DFT results

WC [P4/nmm], +2.25% biaxial strain in the (100) plane | DFT-HSE06 | theoretical VBM–CBM gap: 0.00 eV; vs expt.: unstrained WC (P-6m2): band gap = 0 eV (a metal, no gap)
Ta$_{4}$CrMn$_{3}$ [P4/mmm, tetragonal] | PET-OMat-S (machine-learned potential) | modulus of rigidity (Hill average): 99.22 GPa | Hill-averaged Young's modulus: 259.6 GPa | single-crystal elastic constant C11: 412.2 GPa | single-crystal elastic constant C12: 134.1 GPa | single-crystal elastic constant C13: 132.4 GPa | single-crystal elastic constant C33: 409.7 GPa
C$_{17}$H$_{10}$N$_{5}$O$_{8}$Se$_{4}$ [P$\bar{1}$, triclinic] | rVV10 | volumetric mass density: 2.286 g/cm3 | average nearest-neighbor distance ⟨d$_{NN}$⟩: 1.253 Å | unit-cell edge length a: 9.393 Å | unit cell dimension b: 11.14 Å | unit-cell parameter c: 11.81 Å | average distance from the Se site to its 2 nearest neighbors: 1.896 Å
Ti$_{2}$Ta$_{3}$V$_{3}$ [Immm, orthorhombic], at 5 GPa | N12 | average DOS within approximately ±0.2 eV of the Fermi level: 1.609 states/eV per atom
Hg$_{2}$CaGe [Fm$\bar{3}$m, cubic] | vdW-DF-C09 | lowest zone-center optical phonon frequency (negative if imaginary): 70.50 cm-1
LiNbIrAl [F$\bar{4}$3m, cubic] | DFT-HSE06 | mean atomic volume: 14.3 Å^3/atom
layered hexagonal MgMoN$_{2}$ | DFT-HSE06 | theoretical VBM–CBM gap: 1.26 eV
ScPd$_{6}$Pb$_{2}$ [P$\bar{6}$2m, hexagonal] | r2SCAN-L | mean atomic volume: 18.1 Å^3/atom
Al5Ga3N8 [C222] | DFT (LDA) | orientationally averaged effective hole mass (harmonic average): 0.740 mₑ
Fe9Co2Pt [P4/mmm] | optPBE-vdW | net spin moment: 2.24 Bohr magnetons per atom
Cd$_{5}$Se$_{4}$Te [I4/mmm, tetragonal] | WC (remark: doubtful: it includes the strain energy of another functional's geometry) | ΔH$_{f}$: -0.41 eV/atom
Ag$_{2}$GeS$_{3}$ [Cmc2$_{1}$, orthorhombic], (100)-plane biaxial strain: +1.6% | DFT-PBEsol (remark: doubtful: the gap is so narrow that the bands may be inverted) | orientationally averaged effective hole mass (harmonic average): 0.919 mₑ
Ca2Al2O5 [Ima2] | DFT-PBEsol | electron effective mass m*: 0.45 mₑ
WS$_{2}$, two-dimensional structure, biaxially strained in plane by +1% | DFT-r2SCAN (remark: without LO-TO splitting) | highest-frequency Γ mode without LO–TO splitting: 432 cm-1
cadmoselite (CdSe) | PBEsol+D3(BJ) | mean atomic volume: 27.1 Å^3/atom; vs expt.: volume = 28.05 Å³/atom (diffraction)
MnMoO4 [C2/c] | DFT-HSE06 (remark: not the ground state; doubtful: it includes the strain energy of another functional's geometry) | ΔH$_{f}$: -1.94 eV/atom; vs expt.: MnMoO4 (C2/m): formation enthalpy = -1192 kJ/mol (298 K)